- cubic Cu (space group Fm3̄m, #225): r2SCAN meta-GGA resistivity at 300 K 1.7 μΩ cm [lab value: resistivity = 1.72 μΩ cm (OFHC copper)]
- BN (space group F-43m), at 4 GPa: DFT (PBEsol) computed smallest direct gap 8.906 eV [lab value: BN (hexagonal (layered), P63/mmc): smallest direct gap = 6.42 eV (film, 300 K, photocurrent excitation spectroscopy)]
- fcc Ir (space group Fm-3m), at 4 GPa: DFT (PBEsol) volume 14.0 Å³ per atom [lab value: Ir (Fm-3m) at ambient pressure: volume = 14.15 Å³/atom (diffraction)]
- cubic ordered Al₀.₂₅In₀.₇₅P (space group P4̄3m, #215): DFT (PBEsol) volume 24.0 Å³ per atom
- trigonal ZrHf₂C₂N (space group P3m1, #156): r2SCAN meta-GGA resistivity times mean free path, ρλ (in the basal plane) 13.64 10⁻¹⁶ Ω m², resistivity times mean free path, ρλ (along c) 25.27 10⁻¹⁶ Ω m², Poisson's ratio (Hill average) 0.191, longitudinal speed of sound in a polycrystal 6.854 km/s, transverse speed of sound in a polycrystal 4.235 km/s, elastic Debye temperature 600.9 K
- β-Li₃Sb: HSE06 hybrid DFT computed smallest direct gap 3.294 eV [lab value: Li3Sb (Fm-3m): smallest direct gap = 3.1 eV (film, optical)]
- FeP2 (space group Pnnm), on the lattice of RuP2: PBE0 computed band gap 2.18 eV [lab value: unstrained FeP2 (C18, Pnnm): band gap = 0.4 eV]
- trigonal WMoCAl (space group P3m1, #156), in the unit cell of WMoCSi: r2SCAN meta-GGA resistivity times mean free path, ρλ (in the basal plane) 10.05 10⁻¹⁶ Ω m², resistivity times mean free path, ρλ (along c) 20.12 10⁻¹⁶ Ω m²
- rock-salt LiH, pressure: 5 GPa: r²SCAN+D3(BJ) volume 7.0 Å³ per atom [lab value: LiH (Fm-3m) at ambient pressure: volume = 8.16 Å³/atom (diffraction)]
- cubic K (space group Im3̄m, #229): PET-OMAD-S (machine-learned potential) volume 70.5 Å³ per atom [lab value: volume = 75.62 Å³/atom (diffraction)]
- cubic Ag₂S (space group Pn3̄m, #224): r2SCAN meta-GGA volume 26.0 Å³ per atom [lab value: Ag2S (P21/c): volume = 17.97 Å³/atom (diffraction)]
- Al2NP (space group P3m1): DFT-LDA formation energy -0.81 eV per atom